First-principles data

Q: What does SevenNet-l3i5 (machine-learned potential) give for Co1 Ga1 Ni2 (No. 123) (-3% (001) biaxial strain)?
A: The wavenumber of the lowest-lying optical phonon at the Brillouin zone centre (negative if imaginary) is 142.5 cm^-1.

Q: What does HSE03 give for Mo4 Re1 S9 Te1 (No. 8) ((001)-plane biaxial strain: -2.4%, cell clamped out of plane)?
A: The total magnetic moment per atom is 0.05 μB/atom.

Q: What does r2SCAN+D3(BJ) give for O4 Ru1 (No. 15) (at 2 GPa)?
A: The CBM effective mass is 2.52 m_e.

Task: estimate the PBEsol result for zinc-blende AlN (at 6 GPa).
Answer: CBM effective mass 0.36 m_e

Experimentally, SnO2 (P42/mnm) has a volume of 11.91 Å³/atom (diffraction).
Q: What does vdW-DF2 give for fluorite-type SnO2 (Fm-3m)?
A: The atomic volume is 12.0 A^3/atom.

Task: estimate the MS2 result for high-temperature hexagonal BaAl2O4 (+2.4% [0001] uniaxial strain).
Answer: CBM effective mass 0.44 m_e

Task: estimate the PBEsol result for Al1 Fe4 U1 (No. 216) (remark: doubtful).
Answer: ΔHf -0.08 eV per atom

Q: What does PBEsol give for ScCo2Ga (Cmcm)?
A: The wavenumber of the lowest-lying optical phonon at the Brillouin zone centre (negative if imaginary) is 41.60 cm^-1.

Task: estimate the BEEF-vdW result for Ba2 O6 Ru1 Zn1 (No. 225) (remark: not the ground state).
Answer: total magnetic moment per atom 0.20 μB/atom

Task: estimate the HSE06 result for Cl6 In1 Rb1 Zn1 (No. 149) (remark: doubtful: it includes the strain energy of another functional's geometry).
Answer: ΔHf -1.44 eV per atom

Task: estimate the r2SCAN result for As1 C2 Se1 Ti4 (No. 187).
Answer: length of lattice vector a 3.238 Å, cell length c 11.76 Å, mass density 5.748 g cm⁻³ and mean nearest-neighbour distance 2.284 Å

Task: estimate the PBEsol result for Ac1 Bi2 Li2 Na1 (No. 164) (at the lattice parameters of NaLi2AcSb2).
Answer: Voigt–Reuss–Hill shear modulus 32.13 GPa, modulus of elasticity (Hill average) 77.96 GPa, elastic tensor component C11 91.83 GPa, elastic tensor component C12 20.66 GPa and elastic tensor component C13 26.16 GPa